{"compound": "Cu4GaVO8", "space_group": "I-4m2", "method": "r²SCAN", "net spin moment [Bohr magnetons per atom]": 0.3}
{"compound": "KTaO3", "space_group": "Pm-3m", "observed": "static permittivity = 242 (298 K, at 200 kHz)", "method": "PBEsol", "remark": "doubtful", "static k value": 227}
{"compound": "trigonal Ge5Si", "space_group": "P3m1", "system": "biaxially strained by +1% in the (0001) plane", "method": "HSE06", "calculated Eg [eV]": 0.6}
{"compound": "trigonal TiCoNiSi6", "space_group": "P3m1", "system": "uniaxial strain ε = +2% along [1-100]", "method": "PBE", "remark": "doubtful: the average over energy may be far from the value at the Fermi level itself, and can even change the other way", "DOS near EF (about ±0.2 eV) [states/eV per atom]": 0.257}
{"compound": "rhombohedral Hg2SeTe", "space_group": "R3m", "system": "lattice parameters set to Cd2SeTe values", "method": "PBE", "calculated Eg [eV]": 0.0}
{"compound": "monoclinic MgSnSi2O7", "space_group": "C2", "method": "SevenNet-l3i5 (machine-learned potential)", "mean atomic volume [Å³/atom]": 12}
{"compound": "Hf2Ti2S4TeSe3", "system": "2D sheet, uniaxial strain of +0.75% parallel to the shortest primitive vector", "method": "revPBE", "remark": "doubtful", "electron affinity χ [eV]": 5.3}
{"compound": "monoclinic Y2ScInN4", "space_group": "P2/m", "method": "PBEsol", "hole eff. mass (directional harmonic avg.) [m_0]": 0.399}
{"compound": "α-BeCl2", "space_group": "Ibam", "system": "+3% uniaxial strain along [001]", "observed": "unstrained BeCl2 (Ibam): volume = 22.58 Å³/atom (diffraction)", "method": "r2SCAN+D3(BJ)", "mean atomic volume [Å³/atom]": 22}
{"compound": "SnGeSb4Te8", "system": "2D sheet, uniaxial strain εyy = +0.8%, y in-plane and ⊥ shortest lattice vector", "method": "PBE", "unit-cell parameter a [Å]": 4.299, "length of lattice vector b [Å]": 7.531, "average nearest-neighbor distance ⟨dNN⟩ [Å]": 3.000, "thickness d from the bottommost to the topmost atom [Å]": 11.31, "shortest Ge–neighbor distance in the first coordination shell [Å]": 2.812, "maximum first-shell bond length around germanium [Å]": 2.838}
{"compound": "cubic HfV", "space_group": "Pm-3m", "method": "PBE", "remark": "not the ground state", "mean atomic volume [Å³/atom]": 18}
{"compound": "Bi2Sb2SeTe5", "system": "2D sheet, +3% uniaxial strain along the shortest lattice vector, other dimensions fixed", "method": "PBEsol", "average nearest-neighbor distance ⟨dNN⟩ [Å]": 3.010, "thickness d from the bottommost to the topmost atom [Å]": 7.340, "shortest Se–neighbor distance in the first coordination shell [Å]": 3.051, "maximum first-shell bond length around selenium [Å]": 3.098}
{"compound": "monoclinic MgZn4O5", "space_group": "C2/m", "system": "biaxially strained by -1.5% in the (001) plane", "method": "PBEsol", "E_strained − E_unstrained [meV per atom]": 3.964, "mean biaxial stress (tension positive) [GPa]": -4.503}
{"compound": "tetragonal PtNiSi2", "space_group": "P4mm", "method": "LDA (VWN)", "DOS near EF (about ±0.2 eV) [states/eV per atom]": 0.246, "average Fermi velocity [10⁵ m/s]": 5.796}
{"compound": "rhombohedral BaNi2As2O8", "space_group": "R-3", "system": "lattice parameters set to BaNi2P2O8 values", "method": "PBEsol", "average nearest-neighbor distance ⟨dNN⟩ [Å]": 1.834, "avg. NN distance at the As site (4 neighbors) [Å]": 1.714}
{"compound": "cubic NbC", "system": "under 1.5 GPa", "observed": "NbC (Fm-3m) at ambient pressure: zone-centre TO phonon = 17 THz (zone-centre optical mode, TO and LO not distinguished)", "method": "RPBE", "remark": "without LO-TO splitting", "highest phonon wavenumber at q = 0 (without LO–TO splitting) [cm^-1]": 517}
{"compound": "coccinite (HgI2)", "observed": "volume = 39.46 Å³/atom (diffraction)", "method": "PBE+D3(BJ)", "mean atomic volume [Å³/atom]": 40}
{"compound": "LaRe3Si2", "space_group": "P6/mmm", "method": "LDA (VWN)", "remark": "doubtful", "DOS near EF (about ±0.2 eV) [states/eV per atom]": 0.782}
{"compound": "BaSrHf2O6", "space_group": "Fm-3m", "system": "+1.5% biaxial strain in the (001) plane", "method": "PBEsol", "E_strained − E_unstrained [meV per atom]": 7.194, "mean biaxial stress (tension positive) [GPa]": 5.495}
{"compound": "BaSb2O6", "space_group": "P-31m", "system": "-1.2% biaxial strain in the (0001) plane", "method": "PBE", "strain along the (0001) plane normal [%]": 1.058}
{"compound": "hexagonal ScInO3", "space_group": "P6_3/mmc", "system": "under 1.5 GPa", "method": "PBEsol", "unit-cell parameter a [Å]": 3.471, "lattice parameter c [Å]": 12.16, "theoretical density [g/cm³]": 5.436, "average nearest-neighbor distance ⟨dNN⟩ [Å]": 2.097, "shortest O–neighbor distance in the first coordination shell [Å]": 2.004, "maximum first-shell bond length around oxygen [Å]": 2.198}
{"compound": "MoPt", "space_group": "P4/mmm", "method": "r²SCAN", "remark": "without LO-TO splitting", "highest phonon wavenumber at q = 0 (without LO–TO splitting) [cm^-1]": 188}
{"compound": "Nb3Ta3PtAl", "space_group": "R3", "method": "SevenNet-l3i5 (machine-learned potential)", "mean atomic volume [Å³/atom]": 18}
{"compound": "BaSrPb2O6", "space_group": "Pmma", "system": "Pmma order with 33% unlike pairs", "method": "MACE-MPA-0 (machine-learned potential)", "configurational energy (Imm2 ordering taken as zero) [meV per atom]": 2.921}